NaBa4Sb3O12 (Im-3m); HSEsol; static dielectric constant 23.3 [experiment: static permittivity = 14.8 (cubic, at 1 MHz)]
alpha-NbO2 (I41/a); PBEsol; longitudinal speed of sound 7.53 km/s; transverse speed of sound 3.74 km/s; Debye temperature 548 K [experiment: longitudinal speed of sound = 7.877 km/s (tetragonal, 298 K, Hill average from single-crystal constants, ultrasonic pulse), transverse speed of sound = 4.041 km/s (tetragonal, 296 K, Hill average from single-crystal constants, ultrasonic pulse), Debye temperature = 597.1 K (tetragonal, 298 K, from elastic constants, Hill average from single-crystal constants, ultrasonic pulse)]
triclinic K<sub>2</sub>Mn(SO<sub>4</sub>)<sub>2</sub>·2H<sub>2</sub>O (P-1); r²SCAN+D4; volume 11.6 Å³ per atom [experiment: volume = 11.94 Å³/atom (diffraction)]
Ti<sub>2</sub>LiO<sub>4</sub> spinel; revPBE+D3; volume 10.4 Å³ per atom [experiment: volume = 10.55 Å³/atom (diffraction)]